{"formula": "orthorhombic Li2TiO3 (lithium metatitanate)", "sg": "Cmmm, #65", "xc": "DFT (PBEsol)", "calculated direct gap E_g,dir [eV]": 2.918}
{"formula": "trigonal InAl5As4P2", "sg": "P3m1, #156", "xc": "mTASK", "hole conductivity effective mass (directional harmonic mean) [m_e]": 0.407}
{"formula": "RbKBaSrCl6", "sg": "R3", "xc": "MS-PBEl", "cell volume per atom [Å^3/atom]": 38.3}
{"formula": "ZnCdSi2P3As", "sg": "P1", "xc": "PET-OMAD-S (machine-learned potential)", "bulk modulus B [GPa]": 80}
{"formula": "tetragonal ordered Hf0.5Zr0.5NbGe", "sg": "I4mm, #107", "xc": "DFT (PBEsol)", "calculated band gap [eV]": 0.00}
{"formula": "rhombohedral B2Ga2Al3Sb7", "sg": "R3m, #160", "xc": "DFT (PBEsol)", "ΔH_f [eV per atom]": 0.17}
{"formula": "YPb2", "sg": "Cmcm", "case": "-1.5% biaxial strain in the (100) plane", "xc": "DFT (PBEsol)", "cell volume per atom [Å^3/atom]": 27.1, "experimental value": "unstrained YPb2 (Cmcm): volume = 27.77 Å³/atom (diffraction)"}
{"formula": "trigonal InGa5P5Sb", "sg": "P3m1, #156", "case": "+1.2% biaxial strain in the (0001) plane", "xc": "hybrid DFT (HSE06)", "calculated direct gap E_g,dir [eV]": 0.418, "E_strained − E_unstrained [meV per atom]": 3.443, "mean in-plane normal stress in the tension-positive convention [GPa]": 2.003}
{"formula": "tetragonal CaScAs", "sg": "P4/nmm, #129", "xc": "LAK", "electronic density of states near the Fermi level (within about 0.2 eV) [states/eV per atom]": 0.477}
{"formula": "SrCu4P2", "sg": "R-3m", "xc": "PET-OMat-S (machine-learned potential)", "remark": "without LO-TO splitting", "highest optical phonon frequency at Γ [1/cm]": 299}
{"formula": "monoclinic K3TaSe3S", "sg": "Cm, #8", "xc": "r2SCAN+D3(BJ)", "calculated band gap [eV]": 2.76}
{"formula": "monoclinic BaAg2SnS2Se2", "sg": "C2, #5", "xc": "hybrid DFT (HSE06)", "calculated band gap [eV]": 1.19}
{"formula": "rhombohedral InCoF6", "sg": "R-3, #148", "xc": "DFT (PBEsol)", "magnetic moment per atom [Bohr magnetons per atom]": 0.50}
{"formula": "CaZrO3", "sg": "R-3c", "xc": "GW (G₀W₀@HSE06)", "calculated direct gap E_g,dir [eV]": 6.120}
{"formula": "trigonal ordered Hf0.5Ti0.5S2", "sg": "P-3m1, #164", "case": "+3.6% biaxial strain in the (0001) plane, other dimensions held", "xc": "PET-MAD-S 1.6+D3(BJ) (machine-learned potential)", "E_strained − E_unstrained [meV per atom]": 27.27, "mean in-plane normal stress in the tension-positive convention [GPa]": 5.413}
{"formula": "tetragonal Ir5Pt3", "sg": "P4/mmm, #123", "case": "at 2.5 GPa", "xc": "PET-MAD-S 1.6 (machine-learned potential)", "remark": "without LO-TO splitting", "highest optical phonon frequency at Γ [1/cm]": 205}
{"formula": "cubic ScHfRuPt", "sg": "F-43m, #216", "xc": "DFT-LDA", "ΔH_f [eV per atom]": -0.89}
{"formula": "NaAlTe2", "sg": "P-3m1", "xc": "DFT (PBEsol)", "elastic Debye temperature θ_D [K]": 234.2}
{"formula": "MnCo2Al", "sg": "Fm-3m", "case": "+2.4% biaxial strain in the (111) plane", "xc": "hybrid DFT (HSE06)", "remark": "doubtful", "lowest optical phonon frequency at Γ (imaginary shown as negative) [1/cm]": 168.9}
{"formula": "rhombohedral CuPbF6", "sg": "R-3, #148", "xc": "hybrid DFT (HSE06)", "magnetic moment per atom [Bohr magnetons per atom]": 0.12}
{"formula": "rhombohedral PbCdSe2", "sg": "R-3m, #166", "case": "+1% uniaxial strain along [0001]", "xc": "DFT (PBEsol)", "calculated direct gap E_g,dir [eV]": 0.699}
{"formula": "monoclinic TaGaOCl4", "sg": "C2, #5", "xc": "hybrid DFT (HSE06)", "calculated direct gap E_g,dir [eV]": 3.154}
{"formula": "rhombohedral WSnS2Se2", "sg": "R3m, #160", "xc": "rVV10", "cell volume per atom [Å^3/atom]": 22.4}
{"formula": "cubic HfNbMo2", "sg": "Fm-3m, #225", "xc": "SCAN", "cell volume per atom [Å^3/atom]": 17.1}
{"formula": "tetragonal WSe4", "sg": "P4/mcc, #124", "xc": "DFT (r2SCAN)", "mass density [g/cm^3]": 7.312, "mean nearest-neighbour distance [angstrom]": 2.625, "lattice parameter along the a axis [angstrom]": 6.019, "c [angstrom]": 6.265, "mean distance d_avg of the 8 nearest atoms from the W site [angstrom]": 2.625}
{"formula": "trigonal TlSbTeO6", "sg": "P312, #149", "xc": "DFT (r2SCAN)", "lattice parameter along the a axis [angstrom]": 5.261, "c [angstrom]": 6.278, "mass density [g/cm^3]": 6.066, "mean nearest-neighbour distance [angstrom]": 2.053, "smallest first-neighbour distance of tellurium [angstrom]": 1.944, "largest Te–ligand distance in the first coordination shell [angstrom]": 1.944}
{"formula": "rhombohedral Pd3TeSe5", "sg": "R3, #146", "xc": "rVV10", "ΔH_f [eV per atom]": -0.27}
{"formula": "monoclinic SbAlB2P4", "sg": "Pm, #6", "xc": "PET-OMat-S (machine-learned potential)", "ΔH_f [eV per atom]": 0.08}
{"formula": "hexagonal TiCoGe", "sg": "P-6m2, #187", "xc": "r2SCAN+rVV10", "electronic density of states near the Fermi level (within about 0.4 eV) [states/eV per atom]": 0.577, "spin polarization around the Fermi energy [%]": 8.01, "largest single-site spin moment (m_max) [Bohr magnetons]": 0.849}
{"formula": "PS", "sg": "C2/c", "case": "at 3 GPa", "xc": "HSE06+D3", "cell volume per atom [Å^3/atom]": 20.1, "experimental value": "PS (C2/c) at ambient pressure: volume = 23.57 Å³/atom (diffraction)"}
{"formula": "RbIn2BiI6", "sg": "R3", "xc": "hybrid DFT (HSE06)", "ΔH_f [eV per atom]": -0.80}
{"formula": "tetragonal VPdGa2", "sg": "P4/mmm, #123", "xc": "DFT (PBEsol)", "bulk modulus B [GPa]": 166}